DFT (r2SCAN) gives Zr2VSi2 (P4/mbm) a lattice constant a of 6.671 Å and a lattice constant c of 3.807 Å. DFT (r2SCAN) predicts that a Ta substitutional in fcc aluminum (3.7% Ta-doped) has a lattice constant a of 4.000 Å, a mean distance from the doped site to its 12 nearest neighbours of 2.800 Å and a change in volume per atom of 0.452 %. DFT (r2SCAN) predicts that Cu at the Cr position in HfWCr4 (F-43m) (sublattice concentration 1/16) has a lattice constant a of 6.905 Å, a mean distance from the doped site to its 6 nearest neighbours of 2.511 Å and a change in volume per atom of 0.007 %. DFT (r2SCAN) gives Sn4PSe3 (I4/mmm) a lattice constant a of 5.872 Å, a lattice constant c of 11.90 Å, a density of 6.010 g/cm³, a mean distance to the nearest neighbour of 2.877 Å and a shortest distance between two atoms of 2.775 Å. DFT (PBEsol) predicts that Sn at the Al position in Hf2Ni4ZnAl (P-3m1) (sublattice concentration 1/4) has a lattice constant a of 4.067 Å, a lattice constant c of 7.890 Å, a mean distance from the doped site to its 6 nearest neighbours of 2.511 Å and a change in volume per atom of 1.309 %. hybrid DFT (HSE06) gives wolframite-type MgWO4 (P2/c) a lattice constant a of 4.691 Å, a lattice constant b of 5.685 Å and a lattice constant c of 4.918 Å. As measured, it has a = 4.689, b = 5.675, c = 4.929 Å (on the paper's own axes). DFT (r2SCAN) gives Ba4Ga (I4/m) a lattice constant a of 11.00 Å, a lattice constant c of 4.217 Å, a density of 4.031 g/cm³, a mean distance to the nearest neighbour of 3.464 Å and a shortest distance between two atoms of 3.464 Å. DFT (r2SCAN) predicts that Cd substituting for Zn in BaAuZn2Si (I4mm) (1 in 10) has a lattice constant a of 4.444 Å, a lattice constant c of 11.00 Å, a mean distance from the doped site to its 4 nearest neighbours of 2.751 Å and a change in volume per atom of 1.466 %. DFT (PBEsol) gives N at the O position (next to 1 Bi) in La6BiO12 (R-3) (sublattice concentration 1/24) a lattice constant a of 10.42 Å, a lattice constant c of 9.875 Å, a mean distance from the doped site to its nearest neighbour of 2.173 Å and a change in volume per atom of 0.514 %. DFT (r2SCAN) gives Zn at the Al position in perovskite Ti3AlC (sublattice concentration 1/8) a lattice constant a of 4.165 Å, a mean distance from the doped site to its 12 nearest neighbours of 2.939 Å and a change in volume per atom of -0.169 %. DFT (r2SCAN) predicts that Pt at the Al position in Cr3Si-type triniobium aluminide (25% Pt-doped) has a lattice constant a of 5.177 Å, a mean distance from the doped site to its 12 nearest neighbours of 2.925 Å and a change in volume per atom of -0.448 %. DFT (r2SCAN) gives Ga at the Si position (next to 6 Pd and 3 Zr) in ZrPdSi (P31m) (sublattice concentration 1/9) a lattice constant a of 6.638 Å, a lattice constant c of 3.905 Å, a mean distance from the doped site to its 9 nearest neighbours of 2.668 Å and a change in volume per atom of 0.496 %. DFT (r2SCAN) gives Bi at the Te position (site 1 of 3) in Mg2Cd2SeTe3 (R3m) (sublattice concentration 1/12) a lattice constant a of 4.501 Å, a lattice constant c of 44.75 Å, a mean distance from the doped site to its 4 nearest neighbours of 2.848 Å and a change in volume per atom of 0.347 %. DFT (r2SCAN) gives P at the Se position (next to 4 Cd) in Cd7HgS6Se2 (P3m1) (sublattice concentration 1/6) a lattice constant a of 4.192 Å, a lattice constant c of 27.51 Å, a mean distance from the doped site to its 4 nearest neighbours of 2.497 Å and a change in volume per atom of -0.543 %. hybrid DFT (HSE06) predicts that Mg2Cd4Se5Te (Cm) has a lattice constant a of 22.58 Å, a lattice constant b of 4.359 Å, a lattice constant c of 7.553 Å, a density of 4.837 g/cm³, a mean distance to the nearest neighbour of 2.630 Å and a β of the conventional cell of 109.5 °. DFT (r2SCAN) predicts that zinc silicate phase II has a lattice constant a of 7.022 Å and a lattice constant c of 6.454 Å. Experimentally, it has a = 7.007, c = 6.464 Å (diffraction structure refinement). DFT (r2SCAN) predicts that LiMoOsAl (F-43m) has a lattice constant a of 6.039 Å, a density of 9.653 g/cm³, a mean distance to the nearest neighbour of 2.615 Å and a shortest distance between two atoms of 2.615 Å. DFT (r2SCAN) predicts that N substituting for Se in stannite Cu2CdGeSe4 (I-42m) (1 in 16) has a lattice constant a of 5.688 Å, a lattice constant c of 10.99 Å, a mean distance from the doped site to its 4 nearest neighbours of 1.984 Å and a change in volume per atom of -3.772 %. DFT (r2SCAN) predicts that Cs2SrMgBi2 (P-4m2) has a lattice constant a of 5.404 Å and a lattice constant c of 9.139 Å. DFT (r2SCAN) predicts that VMoN2 (P-6m2) has a lattice constant a of 2.808 Å and a lattice constant c of 5.449 Å. DFT (PBEsol) predicts that TaNbO5 (Pmc21) has a lattice constant a of 3.558 Å, a lattice constant b of 5.683 Å, a lattice constant c of 11.97 Å, a density of 4.854 g/cm³, a mean distance to the nearest neighbour of 1.855 Å and a mean distance from Nb to its 5 nearest neighbours of 1.921 Å. DFT (PBEsol) predicts that Hf2Fe12P7 (P-6) has a lattice constant a of 8.731 Å and a lattice constant c of 3.537 Å. DFT (r2SCAN) predicts that In substituting for Al (site 3 of 3) in Ba2Ag3Al4Sn (C222) (1 in 12) has a lattice constant a of 6.513 Å, a lattice constant b of 6.540 Å, a lattice constant c of 11.52 Å, a mean distance from the doped site to its 5 nearest neighbours of 2.967 Å and a change in volume per atom of 1.280 %. DFT (r2SCAN) gives Mg3Y3Rh2Zn (P-62m) a lattice constant a of 7.455 Å, a lattice constant c of 3.950 Å, a density of 5.335 g/cm³, a mean distance to the nearest neighbour of 2.836 Å and a shortest distance between two atoms of 2.722 Å. DFT (r2SCAN) predicts that Te at the Br position in RbMgSbBr6 (P312) (5.56% Te-doped) has a lattice constant a of 7.178 Å, a lattice constant c of 7.719 Å, a mean distance from the doped site to its 2 nearest neighbours of 2.915 Å and a change in volume per atom of 1.518 %. DFT (r2SCAN) predicts that Cd substituting for Sc (site 3 of 3) in Sc3In2GaN6 (Pm) (1 in 12) has a lattice constant a of 4.579 Å, a lattice constant b of 4.570 Å, a lattice constant c of 7.100 Å, a mean distance from the doped site to its 6 nearest neighbours of 2.371 Å and a change in volume per atom of 1.357 %. DFT (r2SCAN) gives Lu at the Y position in Y2Pt2Bi (P4/mbm) (sublattice concentration 1/12) a lattice constant a of 7.948 Å, a lattice constant c of 3.588 Å, a mean distance from the doped site to its 6 nearest neighbours of 2.904 Å and a change in volume per atom of -0.408 %. r2SCAN+D3(BJ) gives C at the Se position (3-fold site) in rhombohedral bismuth(III) selenide (4.76% C-doped) a lattice constant a of 4.118 Å, a lattice constant c of 29.10 Å, a mean distance from the doped site to its 3 nearest neighbours of 2.325 Å and a change in volume per atom of -1.757 %. r2SCAN+D3(BJ) predicts that Ta at the Zr position (site 3 of 3) in HfZr3S6Se2 (P2/m) (sublattice concentration 1/6) has a lattice constant a of 6.316 Å, a lattice constant b of 3.653 Å, a lattice constant c of 11.94 Å, a mean distance from the doped site to its 6 nearest neighbours of 2.526 Å and a change in volume per atom of -2.111 %. DFT (r2SCAN) gives As at the Ge position in SrCo3Ge2 (P6/mmm) (sublattice concentration 1/12) a lattice constant a of 5.480 Å, a lattice constant c of 3.519 Å, a mean distance from the doped site to its 6 nearest neighbours of 2.341 Å and a change in volume per atom of -0.031 %. hybrid DFT (HSE06) gives Rb substituting for K in KH4F5 (I41/a) (1 in 4) a lattice constant a of 6.415 Å, a lattice constant c of 13.36 Å, a mean distance from the doped site to its 8 nearest neighbours of 2.898 Å and a change in volume per atom of 2.723 %. DFT (r2SCAN) predicts that NiGe (nickel germanide) (P6/mmm) has a lattice constant a of 4.960 Å, a lattice constant c of 3.915 Å, a density of 7.842 g/cm³, a mean distance to the nearest neighbour of 2.435 Å and a shortest distance between two atoms of 2.425 Å.